DFT results

At the PBE+D3(BJ) level, 1T-SnSe2 (space group P-3m1) (remark: doubtful: the gap is so narrow that the bands may be inverted) shows a hole conductivity effective mass (directional harmonic mean) of 0.466 mₑ.

According to GGA-PBE, ScAlN2 (space group P-4m2) (-1.6% biaxial strain in the (001) plane) has a calculated VBM–CBM gap of 2.19 eV.

At the PET-MAD-S 1.6 (machine-learned potential) level, alpha-Ti (space group P63/mmc) (-1.6% biaxial strain in the (0001) plane) shows an atomic volume of 17.1 Å3/atom. In experiments on unstrained Ti (P63/mmc), the volume is 17.66 Å³/atom (diffraction).

At the GGA-PBEsol level, Sr2Pb (space group Pnma) (fixed Sr2Sn cell) shows an average nearest-neighbor distance of 3.349 Å and a mean Pb-site bond distance (CN = 9) of 3.520 Å.